First-principles data

In experiments on CoTiSi (Pnma), a = 6.1 Å (powder, Guinier X-ray diffraction, on the paper's own axes). When CoTiSi in #62 is calculated with DFT-PBEsol, the density is 5.883 g/cm³, the mean distance to the nearest neighbour is 2.373 Å, the lattice constant a is 6.059 Å, the lattice constant b is 3.680 Å, the lattice constant c is 6.830 Å and the mean distance from the Ti site to its 15 nearest neighbours is 2.820 Å.